Calculated properties

SrIn2As2 (space group P63/mmc, hexagonal)
functional: HSE06+D3
ΔEf: -0.7 eV atom⁻¹

rock-salt NaF (space group Fm-3m)
functional: r²SCANh
C33: 121 GPa
C44: 29.4 GPa
C66: 29.4 GPa
expt.: C44 28.8 GPa (rocksalt, low-temperature limit)

L12 scandium trialuminide
functional: B3LYP
polycrystalline shear modulus G: 67.5 GPa
polycrystalline Young's modulus E: 160 GPa
isotropic Poisson's ratio: 0.184
C11: 185 GPa
C12: 34.3 GPa
C13: 34.3 GPa
expt.: shear modulus 68 GPa, Young's modulus 166 GPa (L1_2, 298 K), Poisson's ratio 0.22 (L1_2, 298 K)

potassium sulfate (K2SO4) (space group Pnma, orthorhombic)
functional: r²SCANh
K0: 35 GPa

kyawthuite (bismuth antimonate)
functional: revPBE
remark: of the electrons alone, at long wavelengths
refractive index: 2.35
birefringence magnitude: 0.184

barite-type lead sulfate
functional: DFT (PBE)
a-axis length: 8.583 Å
cell parameter along the b axis: 5.535 Å
lattice parameter c: 7.143 Å
expt.: a = 8.48 Å (synchrotron powder XRD, on the paper's own axes)

Eu3In2P4 (space group Pnnm)
functional: LAK
a-axis length: 6.803 Å
cell parameter along the b axis: 16.172 Å
lattice parameter c: 4.328 Å
expt.: a = 6.699, b = 16.097, c = 4.271 Å (90 K, diffraction, on the paper's own axes)

CsDyZnTe3 (space group Cmcm, orthorhombic)
functional: AM05
mean atomic volume: 36 Å³/atom
expt.: volume 35.46 Å³/atom (153 K, diffraction)

antifluorite beryllium carbide
functional: SCAN
polycrystalline shear modulus G: 247 GPa
polycrystalline Young's modulus E: 533 GPa
isotropic Poisson's ratio: 0.0783
C11: 612 GPa
C12: 10.2 GPa
C13: 10.2 GPa
expt.: Young's modulus 343.23 GPa, Poisson's ratio 0.1 (ceramic, 298 K, hot pressed, 92% dense, 90-96% pure)

zircon-type holmium phosphate
functional: vdW-DF2
polycrystalline shear modulus G: 63.4 GPa
polycrystalline Young's modulus E: 165 GPa
isotropic Poisson's ratio: 0.300
C11: 259 GPa
C12: 25.3 GPa
C13: 90.0 GPa
expt.: Young's modulus 170 GPa (polycrystal, 98% dense), Poisson's ratio 0.299 (polycrystal, 98% dense)

B11 ZrAg (space group P4/nmm, tetragonal)
functional: vdW-DF2
mean atomic volume: 22 Å³/atom
expt.: volume 19.85 Å³/atom (diffraction)

chalcopyrite LiInTe2 (space group I-42d)
functional: r²SCAN0
mean atomic volume: 33 Å³/atom